Computed values

Q: What does PBEsol give for Sr<sub>3</sub>NbFe<sub>2</sub>Se<sub>9</sub> in P-3m1, #164?
A: The magnetic moment per atom is 0.43 Bohr magnetons per atom.

Q: What does PBEsol give for CrNi8 in I4/mmm?
A: The magnetic moment per atom is 0.12 Bohr magnetons per atom.
In the lab, CrNi8 (alloy, Fm-3m) shows a saturation moment per atom of 0.0415 μB (5 K, SQUID magnetometry).

Q: What does r2SCAN give for BiTiF<sub>6</sub> in R-3, #148 (+1.5% [0001] uniaxial strain)?
A: The magnetic moment per atom is 0.12 Bohr magnetons per atom.

Q: What does HSE06 give for ScRu<sub>2</sub>Co in P4/mmm, #123?
A: The magnetic moment per atom is 0.61 Bohr magnetons per atom.

Q: What does HSE06 give for CeZnPb in P6<sub>3</sub>/mmc, #194?
A: The magnetic moment per atom is 0.38 Bohr magnetons per atom.

Task: estimate the r2SCAN result for Fe<sub>5</sub>Sn in P-3m1, #164.
Answer: magnetic moment per atom 2.19 Bohr magnetons per atom

Q: What does r2SCAN give for Hf<sub>2</sub>Ir<sub>2</sub>Co<sub>2</sub>InPb in P-4m2, #115?
A: The magnetic moment per atom is 0.38 Bohr magnetons per atom.

Q: What does HSE06 give for UCu<sub>2</sub>Ge<sub>2</sub> in P4/nmm, #129?
A: The magnetic moment per atom is 0.43 Bohr magnetons per atom.
Experimentally, UCu2Ge2 (I4/mmm) has a saturation moment per atom of 0.176 μB.

Q: What does LDA+U give for GdCoGe3 in I4mm?
A: The magnetic moment per atom is 1.41 Bohr magnetons per atom.

Q: What does HSE06 give for K<sub>2</sub>PbMnV<sub>2</sub>O<sub>8</sub> in P-3m1, #164?
A: The magnetic moment per atom is 0.36 Bohr magnetons per atom.

Task: estimate the PBEsol result for CsMnI<sub>3</sub> in Pm-3m, #221.
Answer: magnetic moment per atom 0.00 Bohr magnetons per atom

Task: estimate the r2SCAN result for Pd5Ni4 in Immm (spins ferromagnetic).
Answer: magnetic moment per atom 0.58 Bohr magnetons per atom